formula, symmetry, system, functional, atomic volume [A^3/atom], experimental value
LaPdCuGa2, #129, -, r2SCAN meta-GGA, 19.1, -
TiNb2Te6, C2/m, -, vdW-DF3-opt2, 26.1, -
MgZn31O16Se16, C2, -, r²SCANh, 16.4, -
ScAlCO, #186, -, r2SCAN meta-GGA, 11.6, "ScAlCO (R-3m): volume 11.55 Å³/atom (293 K, diffraction)"
LiLaTl, #189, -, r2SCAN meta-GGA, 27.7, -
Ba2ThS4, #9, spin polarization neglected, r2SCAN meta-GGA, 27.4, -
Rh5GeSi2, #10, -, r2SCAN meta-GGA, 13.5, -
orthorhombic CaTiO3, Pnma, -, PBE0, 11.1, "volume 11.17 Å³/atom (298 K, diffraction)"
perovskite KZnF3, #221, -, r2SCAN meta-GGA, 13.3, volume 13.29 Å³/atom (diffraction)
Cs4BaI6, R-3c, -, r²SCAN+rVV10, 52.4, -
RaCd15O16, #229, -, HSE06 hybrid DFT, 13.6, -
AgGeSiP3, Cc, -, r2SCAN meta-GGA, 20.1, -
NiGe2, #64, -, revTPSS, 14.6, -
PdCd8Sn7Sb8As8, #1, -, r²SCAN+rVV10, 30.4, -
Ba3GeCl2, #12, -, r²SCAN+rVV10, 36.0, -
InAsO3, #160, -, HSE06+D3, 15.2, -
VGe2, #180, -, r2SCAN meta-GGA, 14.4, -
ScSb2, #140, -, r2SCAN meta-GGA, 25.0, -
Al7CrW12O48, P1, -, r2SCAN meta-GGA, 15.5, -
Th3P4-type Zr3N4, -, -, HSE06 hybrid DFT, 10.9, volume 10.94 Å³/atom (diffraction)
Mn4FeAl5, #123, -, r2SCAN meta-GGA, 13.7, -
InAl3Sb4, P-43m, -, r²SCAN+rVV10, 30.4, -
Y3Ni6Ga2, #229, -, r2SCAN meta-GGA, 15.8, -
Co16GeSi15, #225, -, r2SCAN meta-GGA, 10.6, -
Ba24Sr11MgO36, #6, -, r²SCAN0, 19.6, -
Y3Pd2, #148, -, r2SCAN meta-GGA, 24.5, -
CuSbAs2, #14, -, r2SCAN meta-GGA, 24.2, -
La3Bi2Te, #71, -, r²SCAN+rVV10, 35.5, -
Sr7PbAl16Si16O64, P-3, -, r2SCAN meta-GGA, 13.7, -
Ti2O3, C2/c, -, r²SCAN+U, 10.8, Ti2O3 (R-3c): volume 10.44 Å³/atom (diffraction)
Zr3Bi2Te, #63, -, r2SCAN meta-GGA, 24.8, -
Ba3LaIn4, #123, -, DFT (PBEsol), 34.6, -